Calculated properties

Formula & Symmetry & System & Method & Theoretical E$_g$ [eV] & lab value \\
\hline
Ti$_2$SSe$_3$ & C2/m, monoclinic & - & DFT-LDA & 0.0 & - \\
Ga2Al2N3P & P3m1 & +2.4% uniaxial strain along [1-100], other dimensions held & HSE06 hybrid DFT & 0.0 & - \\
Mg$_3$ZnS$_2$Te$_2$ & R3m, rhombohedral & - & DFT (PBEsol) & 1.4 & - \\
Y$_2$InSbTe$_6$ & Cm, monoclinic & - & HSE06+D3(BJ) & 0.7 & - \\
low cristobalite (silicon dioxide) & - & (100)-plane biaxial strain: +1% & HSE06 hybrid DFT & 7.4 & unstrained SiO2 (quartz, P3121): band gap 9.0 eV (approximate) \\
Cu$_2$ZnSiSTe$_3$ & Cm, monoclinic & - & rMS-RPBEl & 0.5 & - \\
B19 TiPt & Pmma, orthorhombic & (001)-plane biaxial strain: +1% & r2SCAN meta-GGA & 0.0 & - \\
LuCu2 & Fd-3m & on the lattice of LuIr2 & HSE06 hybrid DFT & 0.0 & unstrained LuCu2 (Imma): band gap 0 eV (a metal, no gap) \\
AgAl3 & Pmmn & - & HSE06 hybrid DFT & 0.0 & - \\
Ti3In2Al & P4/mmm & on the lattice of Sc3In2Al & HSE06 hybrid DFT & 0.0 & - \\
La$_4$P$_3$Sb & Cmmm, orthorhombic & with the lattice vectors of Y$_4$P$_3$Sb & HSE06 hybrid DFT & 0.0 & - \\
In3Al2AsSb4 & R3m & - & HSE06 hybrid DFT & 0.3 & - \\